First-principles data

SnHgS2 (tin mercury sulfide) (R-3m) by HSE06 -> atomic volume 28 Å³ per atom
Zr-Ir-Pt-Zn compound ZrIrPtZn (I-4m2) by PBEsol -> atomic volume 16 Å³ per atom
Ag-Au-Sn compound AgAuSn8 (C222) by PBEsol -> atomic volume 25 Å³ per atom
Sr2LaFe3O9 (strontium lanthanum iron oxide) (P-3m1) by SevenNet-l3i5 (machine-learned potential) -> atomic volume 12 Å³ per atom
SrYAuSe3 (strontium yttrium gold selenide) (P21/m) by PET-OMat-S (machine-learned potential) -> atomic volume 26 Å³ per atom
Ni-Mn-In compound Ni2MnIn (Fm-3m) by CHGNet 0.3.0 (machine-learned potential) -> atomic volume 14 Å³ per atom [expt.: volume 13.96 Å³/atom (diffraction)]
In4Sn (P4/nbm) by r2SCAN -> atomic volume 28 Å³ per atom
Ag-Sc-In-Al compound AgScInAl (Pmmm) by PET-MAD-S 1.6 (machine-learned potential) -> atomic volume 19 Å³ per atom